trigonal Ba3CaFe2Se9 [P3m1, trigonal] by HISS (remark: not the ground state) → volume 28.4 Å³ per atom
tetragonal ScB4N5 [I-4m2, tetragonal] by SevenNet-l3i5 (machine-learned potential) → volume 7.2 Å³ per atom
rhombohedral ordered Mg0.75Cd0.25S [R-3m, rhombohedral] by PET-MAD-S 1.6 (machine-learned potential) → volume 18.3 Å³ per atom
orthorhombic Ti2VAl2 [Amm2, orthorhombic] by GGA-PBEsol → volume 15.1 Å³ per atom
tetragonal ScZrNi2 [P4/mmm, tetragonal] by r²SCAN → volume 16.1 Å³ per atom
monoclinic SnMo2S5Se [Cm, monoclinic], -1% biaxial strain in the (001) plane by r2SCAN+rVV10 → volume 20.5 Å³ per atom
ScVSi [P4/nmm] by GGA-PBEsol → volume 16.1 Å³ per atom
tetragonal MgZnGe2As4 [I-4, tetragonal] by PET-OMat-S (machine-learned potential) → volume 24.6 Å³ per atom
cubic SnPb3Te4 [Pm-3m, cubic] by r²SCAN → volume 34.3 Å³ per atom
tetragonal Fe3Co4Ge [P4/mmm, tetragonal], at 2 GPa by PET-OMat-S (machine-learned potential) → volume 11.5 Å³ per atom
NiAs-type AlAs, -1% uniaxial strain along [0001] by PET-OMat-S (machine-learned potential) → volume 18.6 Å³ per atom; vs experiment: unstrained AlAs (F-43m): volume 22.67 Å³/atom (diffraction)
monoclinic K2HfF4BrCl [Cm, monoclinic], at 3 GPa by r²SCAN → volume 19.0 Å³ per atom
monoclinic SrCu2Ga [C2/m, monoclinic] by PET-OMAD-S (machine-learned potential) → volume 20.3 Å³ per atom; vs experiment: SrCu2Ga (R-3m): volume 20.96 Å³/atom (diffraction)
monoclinic Lu2Se3 [C2/m, monoclinic] by PET-OMAD-S (machine-learned potential) → volume 26.2 Å³ per atom
γ-CuBr, at 2 GPa by HSE → volume 22.6 Å³ per atom; vs experiment: CuBr (F-43m) at ambient pressure: volume 23.03 Å³/atom (diffraction)
tetragonal BaIn2O4 [I41/amd, tetragonal] by HSE → volume 16.0 Å³ per atom; vs experiment: BaIn2O4 (P21/c): volume 14.68 Å³/atom (diffraction)
As2SSe2 [R-3m] by r2SCAN+D4 → volume 22.2 Å³ per atom
tetragonal ZrGaAl2 [I4/mmm, tetragonal] by vdW-DF3-opt1 → volume 17.3 Å³ per atom
tetragonal LaCo2SnSi [I4mm, tetragonal] by r²SCAN → volume 18.2 Å³ per atom
Si5C3 [I-42m] by non-SCC DFTB (tight binding) → volume 14.2 Å³ per atom
monoclinic Zr3S4Se2 [Cm, monoclinic] by r2SCAN+rVV10 → volume 23.8 Å³ per atom
In5P2As3 [Cm] by r²SCAN → volume 27.4 Å³ per atom
monoclinic Cd3Al2GaSb3Te3 [Cm, monoclinic] by GGA-PBEsol → volume 31.3 Å³ per atom
BaPtWO6 [P312] by CHGNet 0.3.0+D3(BJ) (machine-learned potential) → volume 15.6 Å³ per atom